Simulation summary

crystal	symmetry	case	theory	remark	result	measured
beta-CuBr	-	-	r2SCAN+D3(BJ)	-	Hill shear modulus 10.68 GPa; polycrystalline Young's modulus (Hill) 30.00 GPa; elastic tensor component C11 65.18 GPa; elastic tensor component C12 46.90 GPa; elastic tensor component C13 41.49 GPa	-
GaP	F-43m	on the lattice of InP	PBEsol+D3	without LO-TO splitting	top zone-centre optical mode 274 cm-1	unstrained GaP (zinc blende, F-43m): highest zone-centre phonon 367 cm⁻¹ (Raman spectroscopy)